First-principles data

Task: estimate the DFT-r2SCAN result for L21 TiRu2Si.
Answer: incompressibility 267 GPa

Q: What does HSE06+D3(BJ) give for MgAu2F8 (C2/m) (-3% isotropic strain within the (001) plane)?
A: The calculated band gap E_g is 4.1 eV.

Task: estimate the DFT-PBEsol result for epsilon-TaN (P-62m) (+1.6% biaxial (0001) strain at constant perpendicular cell length).
Answer: mean density of states in a window of roughly ±0.2 eV centred on E_F 0.101 states/eV per atom, strain energy 13.62 meV atom⁻¹ and direction-averaged in-plane stress σ_ip (positive for tension) 11.74 GPa

Q: What does DFT-PBEsol give for LaCo4Al3 (R-3m) (on the lattice of LaPt4Al3)?
A: The mean density of states in a window of roughly ±0.2 eV centred on E_F is 1.156 states/eV per atom.

Q: What does vdW-DF3-opt1 give for AuZrAsO5 (C2/c) (remark: doubtful)?
A: The directionally averaged hole effective mass (harmonic mean) is 3.588 m_e.

Q: What does PET-OMAD-S (machine-learned potential) give for KAlSi (P63/mmc)?
A: The incompressibility is 35 GPa.

Task: estimate the vdW-DF3-opt2 result for PtPd2Cd (P4/mmm).
Answer: calculated band gap E_g 0.0 eV

Task: estimate the SCAN result for AlInO2 (I4mm).
Answer: cell volume per atom 15 Å³/atom

Q: What does DFT-HSE06 give for Ca4AsSbO (I4mm) (+0.8% isotropic strain within the (100) plane)?
A: The calculated smallest direct gap is 2.007 eV, the strain energy is 1.092 meV atom⁻¹ and the direction-averaged in-plane stress σ_ip (positive for tension) is 0.882 GPa.

Experiment gives La2O3 (C-form, Ia-3) an optical gap of 5.6 eV (film, onset of strong absorption, UV absorption edge).
Q: What does HISS give for La2O3 (R-3)?
A: The calculated smallest direct gap is 5.866 eV.

Task: estimate the r2SCAN+SOC result for Ti2Ir (I4/mcm) (cell parameters taken from Zr2Ir).
Answer: mean density of states in a window of roughly ±0.2 eV centred on E_F 1.131 states/eV per atom

Q: What does DFT-PBEsol give for RbAsCl3F (P1)?
A: The mass density is 2.631 g/cm³, the avg. NN distance r_NN is 2.320 angstrom and the average distance from Cl to the nearest atom is 2.377 angstrom.

Q: What does TM give for TaZr2Mn (Immm)?
A: The mean density of states in a window of roughly ±0.2 eV centred on E_F is 0.963 states/eV per atom and the Fermi velocity averaged over the Fermi surface is 3.482 10⁵ m/s.

Task: estimate the DFT-PBEsol result for Cu2ZnAl2Se5 (Cm).
Answer: incompressibility 71 GPa

Q: What does DFT (LDA) give for TiB3N4 (Pm)?
A: The calculated band gap E_g is 0.0 eV.

Q: What does DFT-PBEsol give for Cd2SeTe (I-42d)?
A: The cell volume per atom is 31 Å³/atom.

Q: What does WC give for TaAu (Cmme)?
A: The cell volume per atom is 17 Å³/atom.

Q: What does DFT-PBEsol give for KRbCu2ZrTe4 (P2)?
A: The lowest Γ-point phonon frequency excluding acoustic modes (imaginary reported as negative) is 54.57 cm^-1.

Experimentally, AgMnO2 (C2/m) has a band gap of 1.43 eV (powder, indirect optical transition).
Q: What does DFT-HSE06 give for AgMnO2 (C2/m) (remark: not the ground state)?
A: The calculated band gap E_g is 1.9 eV.

Task: estimate the DFT-PBEsol result for Ba2PdH4 (I4/mmm).
Answer: enthalpy of formation -0.5 eV/atom

Task: estimate the DFT (LDA) result for SrIn5 (F-43m) (remark: doubtful).
Answer: mean density of states in a window of roughly ±0.2 eV centred on E_F 0.498 states/eV per atom

Q: What does DFT-PBEsol give for CaAg2GeSi (I4mm)?
A: The C33 is 149.6 GPa, the C44 is 42.01 GPa, the unscreened plasma energy averaged over polarisation directions is 5.499 eV, the Drude plasma frequency for light polarized in the basal plane is 5.075 eV, the c-axis Drude plasma frequency is 6.261 eV and the orientationally averaged ρλ figure of merit is 14.80 10⁻¹⁶ Ω m².

Task: estimate the SevenNet-l3i5 (machine-learned potential) result for In5NP3As (Imm2).
Answer: incompressibility 65 GPa

Task: estimate the DFT-r2SCAN result for Sr2CuZn (Amm2).
Answer: enthalpy of formation -0.1 eV/atom

Task: estimate the rev-vdW-DF2 result for Al2TaC3 (P-3m1) (cell parameters taken from Zr2TaC3).
Answer: mean density of states in a window of roughly ±0.2 eV centred on E_F 0.303 states/eV per atom

Q: What does PET-OMAD-S (machine-learned potential) give for SrTe2 (I4/mcm)?
A: The modulus of rigidity (Hill average) is 24.11 GPa, the polycrystalline Young's modulus (Hill) is 59.31 GPa, the C11 is 63.95 GPa, the C12 is 31.17 GPa, the C13 is 20.33 GPa and the C33 is 59.54 GPa.

Task: estimate the HISS+SOC result for ZnCdHg3STe4 (Cm).
Answer: electron effective mass m* 0.06 m_e

Task: estimate the HISS result for VCuZn6 (P4/mmm) (remark: without LO-TO splitting).
Answer: ω_max(Γ) 271 cm^-1

Task: estimate the PET-OMat-S (machine-learned potential) result for In2AlGaTe4 (P1).
Answer: modulus of rigidity (Hill average) 7.08 GPa, polycrystalline Young's modulus (Hill) 17.61 GPa, ν_H 0.244, longitudinal wave velocity of the polycrystalline aggregate 2.002 km/s, transverse acoustic velocity v_T in polycrystalline form 1.164 km/s and elastic Debye temperature θ_D 119.6 K

Q: What does DFT-PBEsol give for BaCuSi (P-6m2)?
A: The room-temperature resistivity is 37 μΩ·cm.

Q: What does PET-OMAD-S+D3(BJ) (machine-learned potential) give for LiCaBi (P63mc)?
A: The C44 is 4.36 GPa, the ν_H is 0.350, the longitudinal wave velocity of the polycrystalline aggregate is 2.850 km/s, the transverse acoustic velocity v_T in polycrystalline form is 1.370 km/s and the elastic Debye temperature θ_D is 148.0 K.

Task: estimate the DFT-PBEsol result for NbTa2Ge2Si4 (C222).
Answer: calculated band gap E_g 0.0 eV